Calculated properties

## In₇Te₁₀ (R32, rhombohedral), Ge-for-Te substitution (Ge_Te) (site 5 of 5), 1 in 20
r2SCAN results
calculated largest energy gap near the Fermi level: 0.911 eV
calculated energy gap between occupied and unoccupied states: 0.911 eV

## PbCdSn2Te4 (C2/m), (010) surface, 11.1 Å film
PBEsol results
ionization potential (IP): 4.33 eV

## Nb2V3Al (P63/mmc), Ti substituting for Nb, 1 in 12
PBEsol results
substitution energy E_sub: 0.20 eV

## BaNiSi (P4/nmm, tetragonal), (101) facet, 11.1 Å film
PBEsol results
workfunction: 3.22 eV

## Hf₂TiRh₂NiAl₃ (Amm2, orthorhombic), neutral Al monovacancy (V_Al) (4-fold site), 27-atom cell, from the pure elements
mBEEF results
remark: doubtful: it includes the strain energy of another functional's geometry
ΔEf: 3.15 eV

## Sc₅AsTe₅ (C2/m, monoclinic)
r2SCAN results
heat of formation: -1.46 eV/atom

## RhNi (I4₁/amd, tetragonal), (100) facet, 5.4 Å film
mBEEF results
remark: doubtful
magnetization M: 0.83 μ_B/atom

## PrVO3 (Pm-3m)
r2SCAN results
remark: doubtful
volume: 11.6 Å³/atom
experiment: volume = 11.77 Å³/atom (diffraction)

## GaAl₆P₂As₅ (Imm2, orthorhombic), neutral Al monovacancy (V_Al) (site 1 of 6), 28-atom cell
r2SCAN results
remark: doubtful: the cell, or its vacuum, may be too small for this result
average displacement of first-nearest-neighbor atoms away from the defect site: 0.300 Å
maximum host-atom displacement: 0.733 Å

## Mo5RuIrAl (Pmm2), neutral Mo vacancy (site 1 of 3), 32-atom cell, from the pure elements
r2SCAN+SOC results
remark: doubtful: it includes the strain energy of another functional's geometry
ΔEf: 2.90 eV

## RbO₈ (C2/m, monoclinic), (100) facet, 7.0 Å film
HSE06 results
workfunction: 5.29 eV

## ScTeS (Cmcm, orthorhombic), I-for-Te substitution (I_Te), 1 in 12
r2SCAN results
unit-cell parameter a: 3.986 Å
b: 14.71 Å
c lattice constant: 5.269 Å
doped-site bond distance d_avg, averaged over the 4 nearest neighbours: 3.038 Å
ΔV/V (per-atom volumes): 1.123 %

## Re₂SSeTe₂ (P-1, triclinic)
HISS results
me*: 1.45 m_0

## CuO (cupric oxide) (P4₂/mmc, tetragonal), Pb-for-Cu substitution (Pb_Cu), 25% Pb
LDA results
density of states N(E) averaged over approximately EF ± 0.4 eV: 0.460 states/eV per atom

## Ca₄MgAg₅ (P4/mmm, tetragonal), Sn-for-Mg substitution (Sn_Mg), 1 in 4
rVV10 results
remark: doubtful: it includes the strain energy of another functional's geometry
substitution energy E_sub: 0.21 eV

## SrNiAl₂ (Cmcm, orthorhombic), (110) facet, 7.7 Å film
r2SCAN results
average nearest-neighbor distance ⟨dNN⟩: 2.585 Å
vertical distance between the film's topmost and bottommost nuclei: 5.117 Å
minimum distance between any two atoms: 2.398 Å